{"formula": "tetragonal La2Pt", "sg": "I4/mcm, tetragonal", "case": "in the La2Ni lattice", "xc": "HSEsol", "theoretical bandgap [eV]": 0.00}
{"formula": "orthorhombic Cd2HgSTe2", "sg": "Imm2, orthorhombic", "xc": "DFT-r2SCAN", "lowest Γ-point phonon frequency excluding acoustic modes (imaginary reported as negative) [cm⁻¹]": 18.14, "average lattice thermal conductivity at 300 K [W/m·K]": 0.869, "average κL at 300 K (isotopically pure) [W/m·K]": 0.872}
{"formula": "tetragonal Li2ClI", "sg": "I-42d, tetragonal", "case": "(001) in-plane biaxial strain of -3%", "xc": "PET-OMat-S+D3(BJ) (machine-learned potential)", "cell volume per atom [Å^3/atom]": 24.1}
{"formula": "orthorhombic SnGe4", "sg": "Imma, orthorhombic", "xc": "DFT-PBEsol", "incompressibility [GPa]": 60}
{"formula": "GaBAs2", "sg": "P3m1", "xc": "DFT-r2SCAN", "unit-cell edge length a [Å]": 3.676, "unit-cell parameter c [Å]": 6.181, "ρ [g/cm^3]": 5.287, "mean distance to the closest neighbouring atom [Å]": 2.186, "minimum distance from B to its nearest neighbors [Å]": 2.087, "longest B–neighbour distance in the first coordination sphere [Å]": 2.222}
{"formula": "rhombohedral AgAlS2 (silver thioaluminate)", "sg": "R-3m, rhombohedral", "case": "uniaxial strain ∥ [1-100]: -1.2%", "measured": "unstrained AgAlS2 (chalcopyrite, I-42d): refractive index = 2.3", "xc": "HSE06+BSE", "refractive index n at 589 nm with electron-hole interaction": 2.913}
{"formula": "monoclinic InGaAsP", "sg": "Cc, monoclinic", "xc": "DFT (LDA)", "cell volume per atom [Å^3/atom]": 23.4}
{"formula": "monoclinic Cd4TaNbN6", "sg": "C2, monoclinic", "xc": "DFT-r2SCAN", "mean distance between the cadmium site and the 5 closest atoms [Å]": 2.413}
{"formula": "hexagonal Ta2HfB6", "sg": "P6/mmm, hexagonal", "xc": "mBEEF", "DOS within ~0.2 eV of EF [states/eV per atom]": 0.248}
{"formula": "tetragonal Sr2F2ClBr", "sg": "P4mm, tetragonal", "xc": "PET-MAD-S 1.6 (machine-learned potential)", "heat of formation [eV atom⁻¹]": -3.55}
{"formula": "Se", "sg": "Cmcm", "measured": "Se (P21/c): volume = 29.81 Å³/atom (299 K, diffraction)", "xc": "optB86b-vdW", "cell volume per atom [Å^3/atom]": 28.8}
{"formula": "tetragonal Hf2InAl", "sg": "I-4m2, tetragonal", "xc": "mBEEF", "theoretical bandgap [eV]": 0.00}